Calculated properties

We ran DFT-r2SCAN on Ba1 Ge2 Ir2 (I4/mmm) and found that its mean atomic volume is 21 Å³ per atom. When Au7 Na11 Pt2 (Cm) is calculated with DFT-r2SCAN, the mean atomic volume is 21 Å³ per atom. When In5 Na1 S3 Se5 (R3m) is calculated with r2SCAN+rVV10, the mean atomic volume is 26 Å³ per atom. When lutetium(III) selenide (Cmcm) is calculated with DFT-r2SCAN, the mean atomic volume is 24 Å³ per atom. When In1 Ni4 Y1 (F-43m) is calculated with DFT-r2SCAN, the mean atomic volume is 14 Å³ per atom. We ran DFT-r2SCAN on filled skutterudite SrFe4Sb12 and found that its mean atomic volume is 23 Å³ per atom. When Ag1 Ge2 La1 Mn1 (I-4m2) is calculated with DFT-r2SCAN, the mean atomic volume is 20 Å³ per atom. We ran DFT-r2SCAN on Ni2 Re4 Ti3 (I4/mmm) and found that its mean atomic volume is 14 Å³ per atom. We ran DFT-r2SCAN on Li9 Mo1 O32 Tc7 (Amm2) and found that its mean atomic volume is 13 Å³ per atom. When VO2 (Pnma) is calculated with DFT-r2SCAN, the mean atomic volume is 11 Å³ per atom. As measured, VO2 (P21/c) has a volume of 9.79 Å³/atom (diffraction). We ran r2SCAN+U+rVV10 on Cl3 F1 Fe1 Tl1 (Amm2) and found that its mean atomic volume is 24 Å³ per atom. We ran HSEsol on thallium lead trichloride (R3c) and found that its mean atomic volume is 33 Å³ per atom. When F6 Ni1 Sn1 (R-3) is calculated with DFT-r2SCAN, the mean atomic volume is 13 Å³ per atom. When F6 Ni1 Sn1 (R-3) is measured, the volume is 13.18 Å³/atom (diffraction). We ran r2SCAN+rVV10 on F6 Li1 Rb2 Sc1 (Fm-3m) and found that its mean atomic volume is 14 Å³ per atom. We ran DFT-PBE on Mn1 P1 Rh1 (Pnma) and found that its mean atomic volume is 13 Å³ per atom. When NbRh2B2 (Cc) is calculated with DFT-r2SCAN, the mean atomic volume is 11 Å³ per atom. We ran DFT-PBE on As1 Co1 Te1 (Pmn2_1) and found that its mean atomic volume is 19 Å³ per atom. We ran DFT-r2SCAN on Ga1 Ru4 Sb1 W2 (P4/mmm) and found that its mean atomic volume is 15 Å³ per atom. We ran DFT-r2SCAN on Na1 O3 Ru1 (Cmcm) and found that its mean atomic volume is 11 Å³ per atom. We ran DFT-r2SCAN on RbInSn2 (P212121) and found that its mean atomic volume is 33 Å³ per atom. When O6 Sc1 Tm3 (R3) is calculated with DFT-r2SCAN, the mean atomic volume is 13 Å³ per atom. When ordered In0.5Al0.5Te (I4/mcm) is calculated with r2SCAN+rVV10, the mean atomic volume is 30 Å³ per atom. We ran DFT-r2SCAN on Cs1 Fr1 Se2 (Imm2) and found that its mean atomic volume is 50 Å³ per atom. We ran DFT-r2SCAN on Cs2 Cu1 F6 (I4/mmm) and found that its mean atomic volume is 20 Å³ per atom. Experiment gives Cs2 Cu1 F6 (Fm-3m) a volume of 19.41 Å³/atom (diffraction).